Calculated properties

Compound	Symmetry	Case	Method	Result	lab value
sodium hydride (NaH)	#194	-	DFT-PBE	volume 17 Å³/atom	NaH (Fm-3m): volume = 14.53 Å³/atom (diffraction)
Pa4Ta4N11	Pm	-	DFT (r2SCAN)	energy of formation -1.5 eV/atom	-
Fe4Rh	#87	-	DFT (r2SCAN)	volume 12 Å³/atom	-
strontium azide (Sr(N3)2)	#139	-	DFT (r2SCAN)	net moment 0.0 μB/atom	-
Hg3Nb2S2Cl12	#166	-	DFT-PBE	energy of formation -1.0 eV/atom	-
Sr4Ca2Au2Pb	Immm	-	DFT (r2SCAN)	density 5.46 g/cm³; energy above competing phases 53 meV/atom; cohesive energy 2.94 eV/atom; states at Fermi level 0.59 per eV per atom	-
CoMoI5	#40	-	r²SCAN+U+rVV10	largest atomic moment 2.57 μB; magnetisation 0.00 T; lead of parallel spins over the best other order -74 meV per magnetic atom	-
anti-K2NiF4-type Ca4As2O	-	-	DFT (r2SCAN)	electronic permittivity by r2SCAN 6.93	-
BaAuSn	#194	-	DFT (r2SCAN)	largest atomic moment 0.06 μB; magnetisation 0.03 T; size of the spin polarisation at Fermi level 61 %; lead of parallel spins over the best other order 7 meV per magnetic atom	-
BaRhP	P213	-	r²SCAN+rVV10	energy of formation -1.1 eV/atom	-
RbMoF6	#132	-	DFT-PBE	volume 20 Å³/atom	-
Li2Ag2O3	#2	-	DFT (r2SCAN)	net moment 0.0 μB/atom	-
sodium germanate (Na2GeO3)	#15	spin-unpolarized	DFT (r2SCAN)	volume 10 Å³/atom	Na2GeO3 (Cmc21): volume = 13.78 Å³/atom (diffraction)
KCr2SbO6	#176	-	DFT (r2SCAN)	density 3.96 g/cm³; cohesive energy 4.84 eV/atom	-
HfTaTe4	C2/m	-	r²SCAN+rVV10	density 8.34 g/cm³; energy above competing phases 21 meV/atom; cohesive energy 4.86 eV/atom; states at Fermi level 0.29 per eV per atom	-
SrHg2F6	#71	-	r²SCAN+rVV10	density 7.59 g/cm³; energy above competing phases 8 meV/atom; cohesive energy 3.49 eV/atom	-
Cs2AsBrCl4	#107	-	r²SCAN+rVV10	density 3.42 g/cm³; energy above competing phases 42 meV/atom; cohesive energy 3.00 eV/atom	-
Lu2HgTe4	#227	-	r²SCAN+rVV10	bulk modulus 48 GPa	-
LiMoAs2O7	C2	-	DFT (r2SCAN)	volume 12 Å³/atom	-
Rb2SrP4O12	#82	-	DFT (r2SCAN)	density 3.20 g/cm³; energy above competing phases -14 meV/atom; cohesive energy 5.28 eV/atom	-
SrCdIn	#194	-	DFT (r2SCAN)	volume 30 Å³/atom	-
chalcopyrite MgSnAs2	I-42d	-	DFT-PBE	net moment 0.0 μB/atom	-
GeSiH6Br2	Cm	-	r²SCAN+D4	energy of formation -0.2 eV/atom	-
TlCuAu2S2	#12	-	hybrid DFT (HSE06)	volume 28 Å³/atom	-
Na2CuAlAs2	#49	-	DFT (r2SCAN)	energy of formation -0.6 eV/atom	-
CsReCl4	#15	-	hybrid DFT (HSE06)	calculated least direct gap 3.01 eV	-
LiGaGe	#186	-	DFT-PBE	density 4.66 g/cm³; energy above competing phases 9 meV/atom; cohesive energy 2.93 eV/atom; states at Fermi level 0.08 per eV per atom	density = 4.84 g/cm³ (hexagonal, from lattice constants)
double perovskite K2NaAlH6	-	-	r²SCANh	calculated band gap 3.7 eV	-
NaCa3ScS5	Cm	-	r²SCAN+rVV10	energy of formation -2.3 eV/atom	-
NbI2Br2	#2	-	r²SCAN+D4	energy of formation -0.8 eV/atom	-
Ta2MoN3	#194	-	DFT-PBE	calculated band gap 0.0 eV	-
Li5IO6	#12	-	DFT (r2SCAN)	energy to give off O2 2.77 eV per molecule; mass that the first step gives off as O2 24.8 %	-